DFT results

compound; space group; case; theory; remark; result; experiment
ordered W0.5Mo0.5S2; P-6m2; +2% biaxial strain in the (0001) plane, other dimensions held; PET-OMat-S+D3(BJ) (machine-learned potential); without LO-TO splitting; highest optical phonon frequency at Γ 454 cm⁻¹; -
MoWO5; Amm2; -; vdW-DF-cx; -; "DOS within ~0.2 eV of EF 0.360 states/eV per atom; spin polarization near the Fermi level -8.88 %; maximum spin magnetic moment on a single atom 0.597 Bohr magnetons"; -
Sb2S3; -; sheet, +1.2% uniaxial strain along a shortest lattice vector; HSE06@PBE; -; electron affinity χ 4.94 eV; -
Ga2Al2PAs3; P-4m2; -; DFT-PBEsol; -; direction-averaged hole mass mh (harmonic mean) 0.193 m_e; -
gallium monosulfide; -; 2D sheet, on the lattice of GaSe; HSE03; -; ionization potential 6.44 eV; -
LaF3; P63/m; -; PET-OMat-S (machine-learned potential); -; volume 16.9 Å3/atom; LaF3 (P-3c1): volume 13.69 Å³/atom (diffraction)
beryllium; P6_3/mmc; -; DFT-PBEsol; -; softest optical mode frequency at q = 0 (negative if unstable) 472.2 cm⁻¹; -
ordered Ba0.5Ca0.5Ga2O4; Imm2; +2% biaxial strain in the (001) plane; PET-OMAD-S (machine-learned potential); -; volume 14.2 Å3/atom; unstrained Ba0.5Ca0.5Ga2O4 (Imm2): volume 14.01 Å³/atom (293 K, diffraction)
Sr2HfPbO6; P4/m; -; MACE-MPA-0+D3(BJ) (machine-learned potential); -; bulk modulus B 139 GPa; -
L10 VIr; P4/mmm; +1.5% biaxial strain in the (001) plane; DFT-PBEsol; -; perpendicular strain ε⊥ along the (001) normal -1.478 %; -
ordered Cd0.5Zn0.5WO4; P2; +3% shear strain between [001] and [010]; DFT-PBE; doubtful; direction-averaged hole mass mh (harmonic mean) 1.865 m_e; -
B2NP; Cm; -; SevenNet-0+D3(BJ) (machine-learned potential); -; bulk modulus B 153 GPa; -
Pb2SbBr; P3m1; -; DFT (r2SCAN); -; formation energy -0.45 eV atom⁻¹; -
4H-Ag; P63/mmc; started as P63/mmc; DFT (LDA); -; "mass density 11.14 g/cm3; mean nearest-neighbour distance 2.830 Å; length of lattice vector a 2.836 Å; c-axis lattice parameter 9.232 Å; minimum nearest-neighbour distance for Ag 2.830 Å"; "a = 2.886, c = 10 Å (diffraction); Ag (Fm-3m): density 10.5 g/cm³ (pure)"
Zr3GeO8; Pmmm; -; DFT (r2SCAN); -; conduction-band effective mass 1.00 m_e; -
Na2La2Ti3O10; I4/mmm; -; DFT (r2SCAN); doubtful; direction-averaged hole mass mh (harmonic mean) 1.631 m_e; -
ordered Hf0.5Zr0.5NiSi2; Pm; -; PET-OMat-S (machine-learned potential); -; formation energy -0.58 eV atom⁻¹; -
Ni6Al2BiSb; Pmm2; -; MACE-MPA-0 (machine-learned potential); without LO-TO splitting; highest optical phonon frequency at Γ 296 cm⁻¹; -
ordered In0.25Ga0.75Sb; P-4m2; -; DFT-PBEsol; doubtful; mass density 5.596 g/cm3; -
bismuth triselenide; -; 2D sheet; PBEsol+D3(BJ); -; electron affinity χ 4.97 eV; -
perovskite caesium cadmium fluoride; -; +2% biaxial strain in the (111) plane; DFT-PBEsol; -; conduction-band effective mass 0.40 m_e; -
ordered In0.5Ga0.5Sb; P3m1; -; TPSS; -; calculated bandgap 0.00 eV; In0.5Ga0.5Sb (alloy, F-43m): band gap 0.43 eV
Heusler TaRu2Al; Fm-3m; -; DFT (r2SCAN); doubtful; DOS within ~0.2 eV of EF 0.015 states/eV per atom; -
Cs2DyCuCl6; Fm-3m; -; DFT (LDA); -; net magnetization 0.50 μB/atom; -